trigonal AlScYN₃ (P3m1) was studied in MACE-MPA-0 (machine-learned potential) (remark: without LO-TO splitting), where its top optical phonon equals 653 cm-1.

Within PBEsol, YAlO3 (R-3c) is found to have a volume of 10.0 Å³/atom. When YAlO3 (P63/mmc) is measured, the volume is 12.34 Å³/atom (diffraction).

Within LDA (VWN), 1T-ferrous chloride (P3̄m1) (started as C2/m) (remark: doubtful: it includes the strain energy of another functional's geometry) is found to have an energy relative to the R-3m structure of -0.14 meV/atom.

cubic hafnium oxysulfide (HfOS) (P2₁3) was studied in PET-OMAD-S (machine-learned potential), where its longitudinal speed of sound in a polycrystal equals 5.098 km/s, its transverse speed of sound in a polycrystal equals 2.610 km/s and its elastic Debye temperature equals 353.9 K.

Within PBEsol, TeO3 (R-3c) (+3.38% shear strain between [0001] and [11-20]) is found to have a lowest optical phonon at the zone centre (negative if imaginary) of 194.8 cm⁻¹.

Within vdW-DF, Ti2AgZn (P4/mmm) (remark: doubtful: it includes the strain energy of another functional's geometry) is found to have an energy of formation of 0.00 eV/atom.

orthorhombic NiFeB₂ (Amm2) (+1% uniaxial strain along [010]) was studied in vdW-DF-C09, where its computed band gap equals 0.00 eV.

Within PBEsol, orthorhombic ordered Ga₀.₅Al₀.₅P₀.₅Sb₀.₅ (Pmm2) is found to have a lattice constant a of 4.089 Å, a lattice constant b of 4.095 Å, a lattice constant c of 5.802 Å, a density of 4.265 g/cm³, a mean distance to the nearest neighbour of 2.462 Å and a shortest distance from Sb to its first shell of neighbours of 2.595 Å.